DFT results

rev-vdW-DF2 gives KFeO2 (Pbca) (remark: in its own antiferromagnetic order) a net moment of 0.00 μB per atom.
BLYP gives Ca3WO6 (P21/c) an energy of formation of -2.98 eV per atom. In the lab, it shows a formation enthalpy of -2933 kJ/mol (298 K).
r2SCANh gives scheelite-type BaMoO4 (I41/a) a calculated band gap of 5.44 eV. When it is measured, the optical gap is 4.3 eV (scheelite, powder, solid-state synthesis at 900 C, crystallite size 154 nm, UV-Vis absorption).
r2SCAN+rVV10 predicts that layered LiVO₂ (R3̄m) has a spin moment of V of 1.40 μB.
LAK predicts that β-silver orthomolybdate has a volume of 15.0 Å³ per atom. Experiment gives it a volume of 14.45 Å³/atom (298 K, diffraction).
PBE0 gives chalcopyrite cadmium tin diphosphide (I4̄2d) a calculated band gap of 1.78 eV. In experiments on CdSnP2 (I-42d), the band gap is 1.17 eV (chalcopyrite).
vdW-DF-cx gives rock-salt PbSe (Fm-3m) an isotropic shear modulus of 29.8 GPa, an isotropic Young's modulus of 75.6 GPa, an isotropic Poisson's ratio of 0.268, an elastic constant C11 of 142 GPa, an elastic constant C12 of 10.3 GPa and an elastic constant C13 of 10.3 GPa. Measurements on it find a shear modulus of 25.3 GPa (rock salt, ultrasonic sound velocity), a Young's modulus of 64.8 GPa, a Poisson's ratio of 0.29 (300 K, ultrasonic pulse-echo), a C11 of 123.7 GPa (rock salt, 298 K) and a C12 of 19.7 GPa (rock salt, 77.4 K).
HSE06 predicts that strontiofluorite (strontium difluoride) has a TO phonon at Γ of 206 cm⁻¹. Measurements on it find a zone-centre TO phonon of 217 cm⁻¹ (fluorite, infrared-active F1u mode).
r2SCAN+D4 gives Magnéli phase tetratitanium heptaoxide a volume of 10.5 Å³ per atom. In the lab, it shows a volume of 10.56 Å³/atom (diffraction).
r2SCAN+rVV10 predicts that triclinic Ba₂B₁₀O₁₇ (P1̄) has a calculated band gap of 6.53 eV.
AM05 gives monoclinic Na₇Co₂O₆ (C2/c) a spin moment of Co of 2.33 μB and a spin moment of O of 0.27 μB.
RPA gives rock-salt silver monobromide (on the r2SCAN structure) an energy of formation of -0.46 eV per atom. Measurements on it find a formation enthalpy of -100.7 kJ/mol (298 K).